Calculated properties

ordered K$_2$Se$_{0.5}$S$_{0.5}$ (space group P4/mmm) / PET-OMAD-S (machine-learned potential) / volume: 34.8 Å^3/atom
W (space group Im-3m) / GGA-PBEsol / volume: 15.7 Å^3/atom; vs experiment: volume = 15.85 Å³/atom (diffraction)
Ga$_2$AlP$_2$As (space group I-4m2) / LDA / volume: 20.8 Å^3/atom
MgZn$_2$S$_3$ (space group I-4m2) / PET-OMAD-S (machine-learned potential) / volume: 20.3 Å^3/atom
perovskite potassium vanadium trifluoride / GGA-PBEsol (remark: not the ground state) / volume: 13.9 Å^3/atom; vs experiment: volume = 14.10 Å³/atom (diffraction)
rock-salt lanthanum arsenide (space group Fm-3m) / LDA / volume: 28.0 Å^3/atom; vs experiment: volume = 29.09 Å³/atom (diffraction)
hcp Li (space group P63/mmc) / GGA-PBE / volume: 20.3 Å^3/atom; vs experiment: volume = 21.34 Å³/atom (78 K, diffraction)
AgCd (space group Pm-3m), -1.2% uniaxial strain along [111] / r²SCAN / volume: 18.6 Å^3/atom; vs experiment: unstrained AgCd (Pm-3m): volume = 18.46 Å³/atom (diffraction)
2H-aluminum nitride, -1.2% biaxial strain parallel to (0001) / MEAM (force field) / volume: 10.3 Å^3/atom; vs experiment: unstrained AlN (P63mc): volume = 10.43 Å³/atom (diffraction)
PtCu (space group I4$_1$/amd) / EAM (force field) / volume: 12.8 Å^3/atom
B1 sodium hydride / GGA-PBEsol / volume: 13.7 Å^3/atom; vs experiment: volume = 14.53 Å³/atom (diffraction)
hcp magnesium / GGA-PBEsol / volume: 22.5 Å^3/atom; vs experiment: volume = 23.79 Å³/atom (diffraction)
B$_3$N$_2$P (space group Imm2) / PET-OMAD-S (machine-learned potential) / volume: 7.6 Å^3/atom
Tl3TaO4 (space group I-43m) / MACE-MPA-0 (machine-learned potential) / volume: 22.1 Å^3/atom
NaInSe$_2$ (space group R-3m) / LDA / volume: 22.8 Å^3/atom; vs experiment: volume = 23.79 Å³/atom (diffraction)
YAlN$_2$ (space group P3m1), under an applied pressure of 3 GPa / GGA-PBEsol / volume: 13.8 Å^3/atom
BaAgSb (space group P6$_3$/mmc) / LDA / volume: 29.4 Å^3/atom; vs experiment: volume = 30.99 Å³/atom (diffraction)
gold (Au) (space group Im-3m) / LDA / volume: 16.6 Å^3/atom; vs experiment: Au (Fm-3m): volume = 16.96 Å³/atom (diffraction)
HfSiC$_2$ (space group P3m1), under an applied pressure of 6 GPa / GGA-PBEsol / volume: 12.5 Å^3/atom
KYO$_2$ (space group R-3m) / LDA / volume: 15.1 Å^3/atom
B1 yttrium nitride / WC / volume: 14.4 Å^3/atom; vs experiment: volume = 14.50 Å³/atom (diffraction)
TiTaCN (space group P4/mmm) / PET-OMAD-S (machine-learned potential) / volume: 10.2 Å^3/atom
ZnMg$_2$N$_2$ (space group P-3m1) / r²SCAN / volume: 11.2 Å^3/atom
B2 ZrRu (space group Pm-3m) / r²SCAN / volume: 17.4 Å^3/atom; vs experiment: volume = 17.16 Å³/atom (diffraction)
wurtzite zinc oxide (space group P6$_3$mc) / WC / volume: 11.8 Å^3/atom; vs experiment: volume = 11.90 Å³/atom (293 K, diffraction)
θ-tantalum nitride (space group P-6m2) / r²SCAN / volume: 10.8 Å^3/atom; vs experiment: volume = 10.78 Å³/atom (diffraction)
HgZn$_2$Se$_2$Te (space group P3m1) / GGA-PBE / volume: 27.7 Å^3/atom
AlBP$_2$ (space group R3m) / GGA-PBEsol / volume: 15.8 Å^3/atom
cubic silver oxide (space group Pn-3m), under an applied pressure of 6 GPa / WC / volume: 16.6 Å^3/atom; vs experiment: Ag2O (Pn-3m) at ambient pressure: volume = 17.50 Å³/atom (diffraction)
BaAlSiH (space group Cm) / PET-OMAD-S (machine-learned potential) / volume: 20.4 Å^3/atom
ordered Mg$_2$Sn$_{0.75}$Ge$_{0.25}$ (space group Pm-3m) / PET-OMAD-S (machine-learned potential) / volume: 24.5 Å^3/atom
NaCl-type lanthanum monosulfide, under an applied pressure of 0.5 GPa / PBE+D3 / volume: 24.6 Å^3/atom; vs experiment: LaS (Fm-3m) at ambient pressure: volume = 25.08 Å³/atom (diffraction)